Ti2Fe4Al3 [P-3m1] by r2SCAN → net spin moment 0.11 μB/atom
CeRuAsO [P4/nmm] by r2SCAN → net spin moment 0.21 μB/atom
europium(II) thiosilicate [P2_1/m] by r2SCAN → net spin moment 2.00 μB/atom
Cu2InF6 [Pnnm] by r2SCAN → net spin moment 0.11 μB/atom
Mn2VO3(PO4) [Cm] by r²SCAN+U → net spin moment 0.91 μB/atom
U20Si16C3 [P6/mmm] by r2SCAN → net spin moment 0.86 μB/atom
CuRu2(P2O7)2 [P-1] by r2SCAN → net spin moment 0.14 μB/atom
MgCrSF5 [P-1] by r²SCAN+U → net spin moment 0.00 μB/atom
SrPd4F12 [Im-3] by r2SCAN → net spin moment 0.00 μB/atom
Sr2MnNbO6 [C2/m] by r²SCAN+U → net spin moment 0.00 μB/atom
Na4NpO5 [I4/m] by r2SCAN → net spin moment 0.00 μB/atom
Sc5NCl8 [C2/m] by r2SCAN → net spin moment 0.02 μB/atom
CoUO4 [Imma] by r²SCAN+U → net spin moment 0.00 μB/atom
6H-A Ba3NiSb2O9 by r²SCAN+U → net spin moment 0.00 μB/atom
olivine-type Mn2GeSe4 by r2SCAN → net spin moment 0.00 μB/atom
CaNi3(CO3)4 [R32] by r²SCAN+U → net spin moment 0.10 μB/atom
Sr4Fe3MoO12 [P4/mmm] by r²SCAN+U → net spin moment 0.20 μB/atom
TlCu(SeO4)(OH) [P2_1/m] by r2SCAN → net spin moment 0.00 μB/atom
ZnCo(PO4)(OH) [P-1] by r²SCAN+U → net spin moment 0.00 μB/atom
C12H8CoN10 [C2/m] by r²SCAN+rVV10 → net spin moment 0.03 μB/atom
Ca2TiVO6 [P21/c] by r²SCAN+U → net spin moment 0.10 μB/atom
Gd3NbO7 [Cmcm] by r2SCAN → net spin moment 0.00 μB/atom
Sc3CrO6 [R-3] by r²SCAN+U → net spin moment 0.30 μB/atom
V6O13 [Fmmm] by r2SCAN → net spin moment 0.00 μB/atom
SrFe3(PO4)3 [Imma] by r²SCAN+U → net spin moment 0.00 μB/atom
stibivanite (VSb2O5) [C2/c] by r²SCAN+U → net spin moment 0.00 μB/atom
CuSeO4·H2O [P-1] by r2SCAN → net spin moment 0.00 μB/atom
TiWO4 [Cmmm] by r²SCAN+U → net spin moment 0.00 μB/atom
A-site-ordered perovskite BaLaCo2O6 [P4/mmm] by r²SCAN+U → net spin moment 0.00 μB/atom; vs experimental value: saturation moment per atom = 0.3 μB (5 K, SQUID magnetometry)
BaRu2O6 [P-31m] by r2SCAN → net spin moment 0.00 μB/atom
CaNb3O8 [Cm] by r2SCAN → net spin moment 0.08 μB/atom
CuAuF6 [R-3] by r2SCAN → net spin moment 0.00 μB/atom